DFT results

When ordered Hf₀.₅Zr₀.₅O₂ (P4̄m2, #115) (at 16 GPa) is calculated with DFT-PBE (remark: without LO-TO splitting), the highest-frequency Γ mode without LO–TO splitting is 700 1/cm.
When VTa₃C₄ (C2/m, #12) is calculated with PET-OMat-S (machine-learned potential), the bulk modulus B is 297 GPa.
We ran DFT-PBEsol on zinc-blende SiC and found that its relative energy E_rel (reference: C2 structure) is -665.0 meV per atom.
We ran DFT-PBE on Zr₂TiHfO₈ (P4̄2m, #111) (remark: doubtful) and found that its mh* (harmonic average over directions) is 2.432 m0.
We ran AM05+SOC on zinc-blende GaN (F-43m) (remark: without LO-TO splitting) and found that its highest-frequency Γ mode without LO–TO splitting is 532 1/cm. Measurements on it find a highest zone-centre phonon of 552 cm⁻¹.
We ran DFT-PBE on GaBP₂ (P3m1, #156) (+1% uniaxial strain along [0001]) and found that its average lateral strain is -0.133 %.
We ran DFT (LDA) on ordered Si₀.₅Ge₀.₅ (Ama2, #40) and found that its average volume per atom is 20.6 Å³ per atom.
We ran DFT-PBEsol on a sheet of CoSb2Te4 and found that its net magnetic moment μ is 0.16 μB per atom.
When Ni2Si (Pnma) is calculated with PET-MAD-S 1.6 (machine-learned potential), the average volume per atom is 10.6 Å³ per atom. In the lab, Ni2Si (Pnma) shows a volume of 10.87 Å³/atom (diffraction).
When Zr₂HfN₃ (P6̄m2, #187) (-0.5% biaxial strain in the (0001) plane) is calculated with DFT-PBEsol, the out-of-plane strain normal to (0001) is 0.244 %.
We ran GFN1-xTB (tight binding) on Pb2SiSe4 (P21/c) (-0.75% biaxial strain in the (001) plane) and found that its average volume per atom is 25.2 Å³ per atom. In the lab, unstrained Pb2SiSe4 (P21/c) shows a volume of 27.97 Å³/atom (diffraction).
We ran DFT-r2SCAN on KTaO3 (R3m) and found that its effective mass of electrons is 0.43 m0. In experiments on KTaO3 (Pm-3m), the electron mass is 0.5 m_e (density-of-states, degenerate n-type, Schottky barrier tunnelling).
When Ru₃Mo (P6₃/mmc, #194) (+1.5% biaxial strain in the (0001) plane) is calculated with SevenNet-l3i5 (machine-learned potential), the energy relative to the unstrained structure is 7.926 meV per atom and the ⟨σ∥⟩ (tension positive) is 5.603 GPa.
When YAgCs₂Cl₆ (P4/mmm, #123) is calculated with DFT-PBE, the mh* (harmonic average over directions) is 0.601 m0.
We ran DFT-PBEsol on zinc-blende SnC and found that its elastic stiffness coefficient c44 is 118.3 GPa, its Poisson's ratio νH in the Hill approximation is 0.232, its empirically estimated Vickers hardness is 13.26 GPa, its vL (polycrystal) is 6.077 km s⁻¹, its transverse sound velocity vt of the polycrystalline aggregate is 3.592 km s⁻¹ and its Debye temperature from elastic constants is 470.6 K.
We ran AM05 on B1 HfN and found that its electronic DOS in a window of about ±0.2 eV centered on the Fermi energy is 0.297 states/eV per atom, its average vF is 11.10 10⁵ m/s, its G_Hill is 169.4 GPa, its modulus of elasticity (Hill average) is 426.2 GPa, its elastic stiffness coefficient c11 is 654.0 GPa and its elastic stiffness coefficient c12 is 113.6 GPa. Measurements on it find a shear modulus of 202 GPa (cubic), a Young's modulus of 420 GPa (ceramic, 298 K, 5% porosity), a C11 of 679 GPa (rock salt) and a C12 of 119 GPa (rock salt).
When Ga₂Ru (Fddd, #70) (on the lattice of RuAl2) is calculated with MACE-MPA-0 (machine-learned potential), the bulk modulus B is 220 GPa.
When TiHfC (R3m, #160) (+0.5% biaxial strain in the (0001) plane) is calculated with DFT-PBE, the unit-cell parameter a is 3.215 Å, the cell length c is 15.02 Å, the density is 8.835 g/cm3, the mean NN distance is 2.180 Å, the shortest bond length from Hf to its first coordination sphere is 2.275 Å and the maximum first-shell bond length around hafnium is 2.275 Å.
When rutile PtO₂ (P4₂/mnm, #136) is calculated with DFT-r2SCAN, the electronic DOS in a window of about ±0.2 eV centered on the Fermi energy is 0.334 states/eV per atom.
We ran DFT-HSE06 on a 2D form of InTe and found that its theoretical bandgap energy is 2.04 eV.
We ran PBE+D3(BJ) on KSr2AsBr2 (P-6m2) and found that its heat of formation is -1.84 eV atom⁻¹.
When SiC3 (R3m) (-0.75% biaxial strain in the (0001) plane) is calculated with DFT-PBEsol, the energy relative to the unstrained structure is 1.984 meV per atom and the ⟨σ∥⟩ (tension positive) is -5.216 GPa.
We ran rigid-ion Morse (force field) on Zn₅MgO₆ (Cm, #8) and found that its G_Hill is 37.53 GPa and its modulus of elasticity (Hill average) is 103.6 GPa.
We ran DFT-PBEsol on Mg₂AsCl (P3m1, #156) (-1.2% biaxial strain in the (0001) plane) and found that its energy relative to the unstrained structure is 2.219 meV per atom and its ⟨σ∥⟩ (tension positive) is -1.300 GPa.
When HfBe₅ (P6/mmm, #191) (+3% shear strain between [1-100] and [0001]) is calculated with DFT-PBE, the electronic DOS in a window of about ±0.2 eV centered on the Fermi energy is 0.230 states/eV per atom, the energy relative to the unstrained structure is 4.622 meV per atom and the shear stress is 4.843 GPa.
We ran DFT-PBE on InSc₂N₃ (C2/m, #12) (C2/m order with 50% unlike pairs) and found that its E − E(C2/m order, 44% unlike pairs) is 5.098 meV per atom.
When ordered Si₁.₅Ge₀.₅C (I4̄m2, #119) (-3% biaxial strain in the (001) plane) is calculated with vdW-DF-cx, the electronic DOS in a window of about ±0.2 eV centered on the Fermi energy is 0.223 states/eV per atom.
When GaInPSb (Pmm2, #25) (on the lattice of InGaAsSb) is calculated with DFT-PBE, the lowest zone-center optical phonon frequency (negative if imaginary) is 61.30 1/cm.
We ran DFT-PBE on Cd4AlVO8 (P2/m) and found that its heat of formation is -1.57 eV atom⁻¹.
We ran PET-OMat-S (machine-learned potential) on TiCrCSi (R3m) and found that its heat of formation is -0.41 eV atom⁻¹.
We ran SevenNet-l3i5 (machine-learned potential) on ScIn2GaO6 (R3) (-2.4% biaxial strain in the (0001) plane) and found that its average volume per atom is 11.8 Å³ per atom.
When a sheet of GeBi2Te4 is calculated with HSEsol, the theoretical bandgap energy is 1.31 eV.